Simulation summary

According to r2SCAN+SOC, a (10-10)-oriented surface of ZrCu2Sn (space group P63/mmc) (7.4 Å thick) has a work function of 3.5 eV.
At the rMS-RPBEl level, Cu3Ni3Sn2 (space group Pm) (remark: doubtful: it includes the strain energy of another functional's geometry) shows an energy of mixing from Cu3Sn and Ni3Sn in the Pmmn structure of 3.310 meV/atom.
According to rMS-RPBEl, a 2D sheet of OsO2Cl2 (space group I4/mmm) (thickness 1 layer) (remark: doubtful) has a net magnetic moment of 0.0 μB/atom.
At the PET-OMAD-S (machine-learned potential) level, a (100)-oriented surface of Ga4AlSb5 (space group I-4) (14.5 Å thick) shows a surface energy of 0.7 J/m2.
At the vdW-DF3-opt1 level, Hf2ZnN (space group R-3m) (remark: doubtful: it includes the strain energy of another functional's geometry) shows a formation energy of -1.1 eV/atom.
At the hybrid DFT (HSE06) level, silver-site gold (AuAg) in CaAg2Zn2 (space group I4/mmm) (1-in-10 replacement) shows a density of states within about 0.4 eV of the Fermi level of 0.364 states/eV per atom.
According to r2SCAN+SOC, indium-site cadmium (CdIn) in Ni3Sn-type Ti3In (1-in-6 replacement) has a density of states within about 0.4 eV of the Fermi level of 1.170 states/eV per atom.
According to DFT-PBEsol, Bi substituting for Si in CaZrSi2O7 (space group C2) (1 in 6) has a net spin moment of the cell of 1 μB and a largest spin moment on one atom of 0.240 μB.
According to DFT-PBEsol, Ta2IrAl3 (space group P63/mmc) has a volume of 15 Å³/atom.
At the DFT (r2SCAN) level, aluminum-site sodium (NaAl) in Ti2AlN (space group P63/mmc) (1-in-8 replacement) shows a density of states within about 0.4 eV of the Fermi level of 0.496 states/eV per atom.
At the vdW-DF-cx level, the neutral selenium vacancy (VSe) in In4HgSeTe2 (space group P2/m) (32-atom host supercell) shows a density of states within about 0.4 eV of the Fermi level of 0.364 states/eV per atom.
At the MACE-MPA-0 (machine-learned potential) level, ScPtPdIn (space group F-43m) shows a lowest optical phonon at the zone centre (negative if imaginary) of 76.71 cm⁻¹.
According to PBEsol+DMFT, CrAl3 (space group I4/mmm) has a largest lasting moment of a d shell in the paramagnet of 1.679 μB and a largest instantaneous moment of a d shell of 2.498 μB.
According to DFT-PBEsol, tungsten-site titanium (TiW) (site 2 of 2) in Ta5W2CN6 (space group P3m1) (16.7% Ti doping) has a density of states within about 0.4 eV of the Fermi level of 0.258 states/eV per atom.
According to DFT-PBEsol, zinc-site indium (InZn) in ZnTiNb2O8 (space group P2) (1-in-4 replacement) has a net spin moment of the cell of 1 μB and a largest spin moment on one atom of 0.110 μB.
According to DFT-PBEsol, TaRuFeAl (space group F-43m) (remark: without LO-TO splitting) has a highest zone-center phonon frequency of 322 cm-1.
According to DFT (r2SCAN), Ta6W5Ru (space group Immm) has a density of states within about 0.4 eV of the Fermi level of 0.538 states/eV per atom.
In the lab, bulk Ni3In (P63/mmc) shows a band gap of 0 eV (a metal, no gap). At the HISS level, a (311)-oriented surface of L12 Ni3In (4.4 Å thick) shows a theoretical band gap of 0.0 eV.
Measurements on ZrO2 (phase not stated) find a refractive index of 2.148 (at 633 nm, bulk). According to HSE06+BSE, ZrO2 (space group C2/m) has a binding energy of the lowest direct exciton of 0.957 eV, an energy of the lowest bright exciton of 5.358 eV and a refractive index at 589 nm with excitons of 2.070.
At the DFT (LDA) level, VMoSn3Te10 (space group Cm) shows a density of states within about 0.4 eV of the Fermi level of 0.636 states/eV per atom.
According to DFT-PBEsol, AgAl5Se8 (space group P-42m) has a bulk modulus of 37 GPa.
According to HISS, SrRh2SiAs (space group I4mm) has a density of states within about 0.4 eV of the Fermi level of 0.316 states/eV per atom.
According to r2SCAN+SOC, a (010)-oriented surface of PtSn2 (space group P21/c) (9.9 Å thick) (remark: doubtful) has a density of states within about 0.2 eV of the Fermi level of 0.453 states/eV per atom.
At the r2SCAN+rVV10 level, Mo substituting for In in beta-InSe (space group P63/mmc) (1 in 16) shows a net spin moment of the cell of 3 μB and a largest spin moment on one atom of 2.076 μB.
At the PET-MAD-S 1.6 (machine-learned potential) level, a neutral Mg-on-Ga antisite (9-fold site) in BaMg6Ga4 (space group P-6m2) (33-atom cell, from the pure elements) shows a formation energy of 1.6 eV.
At the DFT (LDA) level, BaCu2In (space group P63/mmc) (remark: without LO-TO splitting) shows a highest zone-center phonon frequency of 216 cm-1.
According to PET-OMat-S (machine-learned potential), HfTaSi2C4 (space group P3m1) has a shear modulus (Hill average) of 66.10 GPa, a Young's modulus (Hill average) of 176.5 GPa, an elastic constant C11 of 311.8 GPa, an elastic constant C12 of 100.6 GPa, an elastic constant C13 of 106.5 GPa and an elastic constant C33 of 360.2 GPa.
At the MVS level, the (110) surface of V3Mn (space group Fm-3m) (4.1 Å film) shows a density of states within about 0.2 eV of the Fermi level of 1.236 states/eV per atom.
According to HSE06+BSE, a (100)-oriented surface of ScCuSSe (space group C2/m) (6.2 Å thick) has a binding energy of the lowest direct exciton of 0.612 eV.
According to DD-r2SCANH, a neutral Cl vacancy (1-fold site) in MnCl4 (space group P2/c) (30-atom cell) has a theoretical widest gap near the Fermi level of 1.971 eV, a theoretical gap between filled and empty levels of 1.971 eV, a net spin moment of the cell of 19 μB and a largest spin moment on one atom of 3.746 μB.
At the DFT-PBEsol level, a (110)-oriented surface of LaZnAl (space group C2/m) (7.9 Å thick) shows a work function of 3.2 eV.
At the DFT (r2SCAN) level, a (100)-oriented film of Na3H2I (roughly 9 angstroms thick, using the ordered phase's crystallographic axes) shows an ionization energy of 5.0 eV.